DFT results

## Ba2Si5N8 [Pmn21]
an estimate of Ce³⁺'s light (r²SCAN+U ΔSCF and a learned potential's force constants) results
predicted Stokes shift ΔS of the Ce³⁺ activator: 0.17 eV
estimated FWHM of each of the two Ce³⁺ emission bands at 300 K: 172 meV

## rutile SnO2 [P42/mnm]
HSE06+D3 results
computed minimum direct energy gap: 3.13 eV
computed band gap including spin-orbit coupling: 3.13 eV
theoretical density: 7.06 g/cc
formation energy ΔEcp relative to the most competing phases: -527 meV atom⁻¹
expt.: band gap = 3.6 eV (tetragonal), density = 6950 kg/m³ (tetragonal, 293 K)

## BaNpO₄(OH)·H₂O [P-1, No. 2]
DD-r²SCANH with spin-orbit coupling results
DD-r²SCANH direct–fundamental gap difference Eg,dir − Eg: 0.00 eV

## V2Cr3Si3 [Ibam], (010) surface
r²SCAN results
workfunction: 3.95 eV

## Al2 Y3 Zn3 [Cmcm, No. 63]
r²SCAN results
shear modulus G: 42 GPa
elastic modulus: 105 GPa

## FeNi15Sb4 [P4/mmm]
r²SCAN results
remark: the magnetic order is undecided
magnetic moment per atom: 0.32 μB per atom

## SrCu2SiSe4 [I222]
r²SCANh results
atomic volume: 23.6 A^3/atom

## α-BaZn₂As₂ [Pnma, No. 62]
r²SCAN+rVV10 results
elongation of the Wulff shape: 1.006
flatness of the Wulff polyhedron: 1.02
Wulff area fraction of the main facet family: 21 %
Wulff-averaged surface energy: 0.83 J m⁻²
formation energy of a 5-nanometer particle: -0.698 eV/atom
sphericity of the Wulff shape: 0.95